Computed values

[r²SCAN+U] orthorhombic Ag2O3 [No. 43]: E_f = -0.13 eV atom⁻¹ [measured: formation enthalpy = 33.9 kJ/mol, or 0.0703 eV/atom (298 K)]
[r²SCAN+rVV10] orthorhombic HoRb5O4 [No. 59]: E_f = -1.87 eV atom⁻¹
[HSE06] orthorhombic La2SrSe2S2 [No. 62]: calculated minimum direct band gap = 2.33 eV, D_calc = 4.89 g cm⁻³, decomposition energy ΔE_d (compound minus competing phases) = 71 meV/atom
[r²SCAN+rVV10] LiMoO3 [R3c]: E_f = -2.23 eV atom⁻¹
[LDA] tetragonal TiLaN2 [No. 129]: volume per atom = 13.7 Å^3/atom
[Boltzmann equation in r²SCAN] rhombohedral Rh5Ga3O12 [No. 146], temperature: 300: κ_l,avg at T = 300 K (r²SCAN) = 19.6 W/m-K, κ_lat along the lowest-conductivity axis (T = 300 K, BTE, r²SCAN) = 18.11 W/m-K, κ_L,max/κ_L,min at 300 K (r2SCAN, BTE) = 1.12, mean fractional phonon linewidth at T = 300 K from r²SCAN Boltzmann transport calculations = 0.98 %, r2SCAN BTE coherent share of κ_lat at 300 K = 1.93 %
[HSE06] tetragonal AgBS2 [No. 122]: calculated minimum direct band gap = 3.09 eV, calculated SOC-corrected band gap = 2.95 eV
[DD-r²SCANH with spin-orbit coupling] tetragonal Ti2HgCaO6 [No. 121]: calculated band gap E_g = 3.01 eV
[r²SCAN] MgCo2O4 [Pnma]: κ_L along a at 300 K (BTE, r2SCAN) = 6.80 W/m-K, lattice contribution to the thermal conductivity along b at 300 K (Boltzmann transport, r2SCAN meta-GGA) = 26.19 W/m-K, lattice thermal conductivity along [001] at 300 K obtained by solving the BTE with r2SCAN force constants = 9.64 W/m-K, phonon mean free path at which the normalized cumulative κ_L reaches 0.5 (BTE with r2SCAN, T = 300 K) = 23.4 nm, κ_L (avg., isotopically pure, 300 K, r2SCAN-BTE) = 14.39 W/m-K, four-phonon (4ph) share of scattering among the phonons responsible for heat transport at 300 K from the Peierls–Boltzmann equation in r2SCAN = 8.4 %
[GGA-PBEsol] trigonal Ti3C2Cl [No. 164]: electrical resistivity of a square nanowire 8 nm wide at 300 K = 45.9 μΩ·cm
[HSE06] Cd2PI [P41212]: calculated band gap E_g = 2.13 eV
[HSE06] rhombohedral Nb3TiTe3I5 [No. 160]: calculated minimum direct band gap = 1.18 eV
[Boltzmann equation in r²SCAN] In2Ga4O9 [P-3c1]: r2SCAN BTE coherent share of κ_lat at 300 K = 10.00 %, κ_L,max/κ_L,min at 300 K (r2SCAN, BTE) = 1.37, κ_lat along the lowest-conductivity axis (T = 300 K, BTE, r²SCAN) = 6.34 W/m-K, mean fractional phonon linewidth at T = 300 K from r²SCAN Boltzmann transport calculations = 2.30 %, κ_l,avg at T = 300 K (r²SCAN) = 7.1 W/m-K
[r²SCAN] spinel Ti2LiO4 [No. 227]: volume per atom = 10.6 Å^3/atom [measured: volume = 10.55 Å³/atom (diffraction)]
[r²SCAN] trigonal Hf2ScN3 [No. 164]: bulk modulus B_0 = 256 GPa
[r²SCAN] hexagonal Rb2SiO3 [No. 176]: volume per atom = 24.4 Å^3/atom [measured: Rb2SiO3 (P21/c): volume = 19.01 Å³/atom (diffraction)]